We ran RPBE on TmFeO3 (Pnma) (remark: in its own antiferromagnetic order; 4f moments left out) and found that its magnetic moment per atom is 0.0 μB per atom.

Experiment gives NbCr2 (Fd-3m) a bulk modulus of 229.4 GPa (experiment quoted from Chu et al. 1995). We ran SCAN on C15 NbCr2 (Fd-3m) and found that its B0 is 248 GPa.

When C40 vanadium disilicide (P6_422) is calculated with revPBE, the μ_spin(V) is 0.00 μB.

As measured, TmPt3 (Pm-3m) has a = 4.04 Å (diffraction). When TmPt3 (Pm-3m) is calculated with PBE, the lattice parameter a is 4.090 Å.

As measured, OsB2 (Pmmn) has a volume of 9.14 Å³/atom (diffraction). We ran PBE+D3 on RuB2-type osmium diboride and found that its cell volume per atom is 9 Å³/atom.

In experiments on CdTe (F-43m), the band gap is 1.5 eV (sphalerite, at Γ). When CdTe (cadmium telluride) (r2SCAN+rVV10 optimized structure) is calculated with an optimally tuned hybrid with spin-orbit coupling, the theoretical band-gap energy is 1.6 eV.

We ran r2SCAN+rVV10 on RbOs2O6 (Fd-3m) and found that its energy required to separate the solid into free neutral atoms is 5.26 eV/atom.

Experimentally, TlCl (Pm-3m) has a zone-centre LO phonon of 158 cm⁻¹ (infrared reflectivity oscillator fit). When TlCl (thallium(I) chloride) (Pm-3m) is calculated with PBE, the highest zone-centre mode frequency (LO/TO splitting included) is 147 cm^-1 and the zone-centre longitudinal optic mode frequency is 147 cm^-1.

When Rb2AgVS4 (Fddd) is measured, a = 5.82, b = 13.359, c = 23.184 Å (diffraction, on the paper's own axes). We ran HSE06 on Rb2AgVS4 (Fddd) and found that its lattice parameter a is 5.859 Å, its unit cell dimension b is 13.643 Å and its cell parameter along the c axis is 23.529 Å.

When rhombohedral perovskite praseodymium aluminate is calculated with HSE06 (remark: 4f levels left out), the theoretical smallest direct gap is 5.61 eV.

When GaP (F-43m) is measured, the zone-centre TO phonon is 366 cm⁻¹ (300 K, Raman). When GaP (gallium(III) phosphide) is calculated with rev-vdW-DF2, the long-wavelength transverse optical (TO) phonon frequency is 349 cm^-1.

When In6S7 (P21/m) is calculated with vdW-DF3-opt2, the E_form is -0.6 eV/atom.

We ran r2SCAN+rVV10, corrected for spin-orbit coupling on yellow-phase cesium tin triiodide (Pnma) and found that its E_form is -1.1 eV/atom.

Measurements on BaTiO3 (Pm-3m) find a bulk modulus of 200 GPa (cubic perovskite). We ran B3LYP on cubic BTO (Pm-3m) and found that its B0 is 174 GPa.

Experimentally, Na2SO3 (P-3) has a formation enthalpy of -1090 kJ/mol (trigonal, 298 K). We ran r2SCAN on Na2SO3 (sodium sulphite) (P-3) and found that its E_form is -1.8 eV/atom.

We ran DD-RSH-CAM on SmBiW2O9 (Pnma) (based on the r2SCAN crystal structure) (remark: 4f levels left out) and found that its theoretical smallest direct gap is 5.54 eV.

When Ba3Sr2Ti5O15 (C2/m) is calculated with PBEsol, the lattice parameter a is 16.702 Å, the unit cell dimension b is 5.572 Å, the cell parameter along the c axis is 6.824 Å and the angle β between lattice vectors a and c is 105.80 °.

Experiment gives BN (F-43m) a = 3.615 Å (cubic (fcc)). We ran revTPSS on c-boron nitride and found that its lattice parameter a is 3.615 Å.

When layered perovskite Sr2RuO4 (I4/mmm) is calculated with HSE06+D3 (remark: in its own antiferromagnetic order), the magnetic moment per atom is 0.0 μB per atom.

As measured, RhGa (Pm-3m) has a formation enthalpy of -146 kJ/mol, or -0.759 eV per atom (give or take 0.024, by direct synthesis calorimetry). When B2 RhGa (Pm-3m) is calculated with OFR2, the E_form is -0.7 eV/atom.

Experimentally, MgB4 (Pnma) has a formation enthalpy of -25.1 kcal/mol (298 K, high-temperature equilibrium). We ran RPBE on MgB4 (magnesium tetraboride) (Pnma) and found that its E_form is -0.1 eV/atom.

Experiment gives AlAs (F-43m) a volume of 22.67 Å³/atom (diffraction). When AlAs (aluminum arsenide) is calculated with rev-vdW-DF2, the cell volume per atom is 23 Å³/atom.

In the lab, Cu2MnAl (Fm-3m) shows a = 5.95 Å (L21, 298 K). When L21 Cu2MnAl is calculated with rev-vdW-DF2, the lattice parameter a is 5.897 Å.

When Ba2YCu3O7 (Pmmm) is calculated with LDA (remark: the same as without the splitting, since it is a metal in LDA), the highest zone-centre mode frequency (LO/TO splitting included) is 598 cm^-1.